DFT-PBEsol run on Y2MnFeO6 in P-6m2, at 16 GPa (remark: not the ground state) finished: magnetic moment per atom = 0.7 μB per atom
DFT (LDA) run on TiVFe2 in P4/mmm, +2.4% uniaxial strain along [001] finished: magnetic moment per atom = 0.1 μB per atom
DFT-PBEsol run on ZrNb3Si4 in Pm finished: density of states N(E) averaged over approximately EF ± 0.2 eV = 0.519 states/eV per atom
DFT-r2SCAN run on CuSnO2, ultrathin sheet, +1.5% biaxial strain in its plane (remark: doubtful) finished: density of states N(E) averaged over approximately EF ± 0.2 eV = 0.252 states/eV per atom
MACE-MPA-0 (machine-learned potential) run on Cd2SSe in P4/mmm, +1.6% uniaxial strain along [001] finished: mean atomic volume = 22 Å³ per atom
HSE03 run on AlBiO4 in P63mc finished: theoretical band gap = 2.0 eV
DFT-PBEsol run on Ag2In2GeS6 in Cc finished: theoretical band gap = 0.7 eV [experimental value: band gap = 2.3 eV (monoclinic)]
DFT-PBEsol run on PbFBr in P4/nmm, on the lattice of PbFCl finished: hole conductivity effective mass (directional harmonic mean) = 1.066 m₀
DFT-PBE run on AlYO3 in P3m1 finished: bulk modulus B = 80 GPa [experimental value: AlYO3 (Pnma): bulk modulus = 192 GPa]
DFT (LDA) run on AlCl3 in R-3 (remark: doubtful) finished: hole conductivity effective mass (directional harmonic mean) = 2.068 m₀
SevenNet-0 (machine-learned potential) run on ordered CoGe0.25Si0.75 in R3, -1% uniaxial strain along [11-20] finished: mean atomic volume = 11 Å³ per atom
MACE-MPA-0 (machine-learned potential) run on LaFe2AsN in Cmcm, -1% biaxial strain in the (100) plane finished: strain-induced change in total energy = 1.255 meV per atom, average in-plane stress (tensile positive) = -1.480 GPa
DFT (LDA) run on ZrTe2 in P-3m1, +2.25% biaxial strain in the (0001) plane finished: density of states N(E) averaged over approximately EF ± 0.2 eV = 0.317 states/eV per atom, mean Fermi speed = 4.912 10⁵ m/s, strain-induced change in total energy = 7.752 meV per atom, average in-plane stress (tensile positive) = 1.934 GPa
DFT-PBE run on NiPtAsI in P3m1, at 2 GPa finished: mean atomic volume = 20 Å³ per atom
SevenNet-l3i5 (machine-learned potential) run on delta-Al3Ni2, -0.8% uniaxial strain along [0001] finished: strain-induced change in total energy = 0.602 meV per atom, uniaxial tensile stress (negative in compression) = -1.764 GPa
mBJ run on Ru2Ge3 in P-4c2 finished: average electron effective mass = 1.91 m₀
PET-OMat-S (machine-learned potential) run on thortveitite-type In2Ge2O7, at 12 GPa finished: mean atomic volume = 12 Å³ per atom [experimental value: In2Ge2O7 (C2/m) at ambient pressure: volume = 12.54 Å³/atom (diffraction)]
SevenNet-l3i5 (machine-learned potential) run on Zr2CO in R-3m finished: lowest Γ-point phonon frequency excluding acoustic modes (imaginary reported as negative) = 146.0 cm⁻¹
HSE06+D3(BJ) run on ZnSc2SiO6 in I4/m, at 8 GPa finished: theoretical band gap = 3.7 eV
PBEsol+D3(BJ) run on β-LiAl finished: lowest Γ-point phonon frequency excluding acoustic modes (imaginary reported as negative) = 291.9 cm⁻¹
DFT-PBEsol run on ScVZn2 in P4/mmm finished: density of states N(E) averaged over approximately EF ± 0.2 eV = 0.862 states/eV per atom, mean Fermi speed = 2.006 10⁵ m/s, spin polarisation near the Fermi level = -14.63 %, maximum local spin moment = 1.344 μ_B
r²SCAN+rVV10 run on B2 HfPt in Pm-3m finished: density of states N(E) averaged over approximately EF ± 0.2 eV = 0.717 states/eV per atom, mean Fermi speed = 6.790 10⁵ m/s
DFT-PBE run on ordered Sn0.75Ge0.25O2 in P2/m finished: unit cell dimension a = 4.729 Å, b lattice parameter = 3.168 Å, lattice parameter c = 9.494 Å, theoretical density = 6.500 g/cm^3, avg. NN distance rNN = 2.011 Å, angle between the a and c axes of the conventional cell = 90.64 deg
PBE+U run on BiCr2FeO6 in R3 finished: mean atomic volume = 12 Å³ per atom